Calculated properties

According to PBE0@PBE, paraelectric LN in R-3c has a calculated bandgap energy of 5.21 eV. Experimentally, LiNbO3 (R3c) has a band gap of 4.0 eV (approximate).
At the rigid-ion Morse (force field) level, argutite (germanium oxide) (+1.5% strain applied along the [110] axis) (remark: without LO-TO splitting) shows a maximum zone-center phonon frequency (no LO-TO splitting) of 963 cm⁻¹. In experiments on unstrained GeO2 (rutile-type, P42/mnm), the highest zone-centre phonon is 873 cm⁻¹ (300 K, micro-Raman spectroscopy).
According to SevenNet-0 (machine-learned potential), Ca3Zr3Sn2C2 in P-4m2 (ε_biax = +1% in the (100) plane) has a strain energy of 1.765 meV atom⁻¹ and a mean in-plane normal stress in the tension-positive convention of 1.306 GPa.
At the DFT (PBEsol) level, Li4MnCo3O8 in R-3m (ε_biax = -3% in the (0001) plane) (remark: doubtful) shows a N(E) within ~0.4 eV of EF of 0.285 states/eV per atom.
At the DFT (r2SCAN) level, VW3 in Cmmm (ε_biax = +1.6% in the (010) plane) shows a lattice parameter a of 3.177 Å, a cell parameter along the b axis of 4.396 Å, a lattice parameter c of 8.890 Å, a mass density of 16.11 g/cc, a mean nearest-neighbor separation of 2.695 Å and a shortest W–X distance (X in the first shell) of 2.689 Å.
According to DFT (PBE), tetragonal rutile vanadium dioxide has a volume of 10.0 A^3/atom. Measurements on VO2 (P42/mnm) find a volume of 9.77 Å³/atom (diffraction).
According to PET-OMat-S (machine-learned potential), ordered Mg0.25Zn0.75O in Pmm2 (ε_biax = -1% in the (001) plane) has a volume of 12.3 A^3/atom.
At the r2SCAN+D3(BJ) level, ordered AlSe0.75S0.25 in P3m1 shows a me* of 0.61 m_0.
According to DFT (PBEsol), fluorite-type nickel disilicide (-2.4% strain applied along the [001] axis) has a volume of 13.1 A^3/atom. Measurements on unstrained NiSi2 (Fm-3m) find a volume of 13.17 Å³/atom (diffraction).
According to PBE+D3(BJ), InNbS4 in I-4 has a volume of 25.7 A^3/atom.
At the MACE-MPA-0 (machine-learned potential) level, Na2Ti2Sb2O in I4/mmm (ε_biax = +2.4% in the (001) plane) shows a volume of 20.9 A^3/atom. In experiments on unstrained Na2Ti2Sb2O (I4/mmm), the volume is 20.40 Å³/atom (diffraction).
At the DFT (PBE) level, CrGa4 in Immm (on the lattice of MoGa4) (remark: doubtful) shows a total magnetic moment per atom of 0.39 μB per atom.
At the DFT (PBEsol) level, SnGeSi2O8 in C2 (ε_biax = +3.6% in the (001) plane) shows a lattice parameter a of 7.393 Å, a cell parameter along the b axis of 7.378 Å, a lattice parameter c of 7.189 Å, a mass density of 3.180 g/cc, a mean nearest-neighbor separation of 1.667 Å and a (001) out-of-plane strain of -0.841 %.
According to PBEsol+D3(BJ), soda ash in C2/m (ε_biax = -1.5% in the (001) plane) has a strain energy of 1.996 meV atom⁻¹ and a mean in-plane normal stress in the tension-positive convention of -1.972 GPa.
According to PBE+D3, tetragonal stannous oxide (ε_biax = +3.6% in the (001) plane) has a lowest zone-center optical phonon frequency (negative if imaginary) of 97.78 cm⁻¹.
According to MACE-MPA-0 (machine-learned potential), Mn2FeNi9 in Cmmm (-2% biaxial strain in the (001) plane) has a strain energy of 8.998 meV atom⁻¹ and a mean in-plane normal stress in the tension-positive convention of -6.669 GPa.